MgAgAs-type ErPdSb, carriers: holes, per-atom: 0.05 by PBEsol → superconducting temperature with 0.05 holes per atom 0.0 K, superconducting temperature by anisotropic theory with 0.05 holes per atom 0.0 K, electron-phonon coupling λ with 0.05 holes per atom 0.11, logarithmic mean energy of the phonons that couple with 0.05 holes per atom 14.0 meV
monoclinic La4C5Cl2 (space group C2/m) by r²SCAN → energy of formation -1.0 eV/atom
monoclinic Ni7Sn8(015) surface (space group P2/m), ISPIN = 1 by r²SCAN → work function 4.5 eV
trigonal Bi2In2Se5 (space group P-3m1) by r2SCAN+rVV10, from the optical spectrum → plasma energy of the free electrons 1.52 eV
L12 YPt3 by r²SCAN → net moment 0.0 μB/atom
RhCuGa2 (space group Fm-3m) by r²SCAN → density 9.46 g/cm³, energy above competing phases 146 meV/atom, cohesive energy 4.08 eV/atom, states at Fermi level 0.37 per eV per atom
triclinic PbCuF6 (space group P-1) by r2SCAN+U → energy of formation -2.0 eV/atom
trigonal Sc2In4O9(11-20) surface (space group P-3c1) by r²SCAN → surface energy 1.5 J/m2
orthorhombic Mg3Au2In (space group Pmc21) by r2SCAN, for the best-conducting or the mean polarisation → energy of the lowest plasmon for the best-conducting or the mean polarisation 11.22 eV
tetragonal Ag3Ga3SiS8 (space group P-4) by r²SCAN → lattice thermal conductivity along a at 300 K by the Boltzmann equation in r2SCAN 1.13 W/(m K), lattice thermal conductivity along b at 300 K by the Boltzmann equation in r2SCAN 1.13 W/(m K), lattice thermal conductivity along c at 300 K by the Boltzmann equation in r2SCAN 1.00 W/(m K), free path beyond which half of the heat is carried at 300 K by the Boltzmann equation in r2SCAN 35.6 nm, mean lattice thermal conductivity with one isotope of each element at 300 K by the Boltzmann equation in r2SCAN 1.09 W/(m K), share of the heat-carrying phonons' scattering that is by four-phonon collisions at 300 K by the Boltzmann equation in r2SCAN 24.1 %
monoclinic Mn4PdS8 (space group C2/m) by r²SCAN → volume 18 Å³/atom
orthorhombic ordered Hf0.5Ti0.5O2 (space group P21212) by r²SCAN → bulk modulus 219 GPa; vs lab value: Hf0.5Ti0.5O2 (columbite-type (alpha-PbO2), disordered cations, Pbcn): bulk modulus = 147 GPa (ceramic, 300 K, high-pressure x-ray diffraction)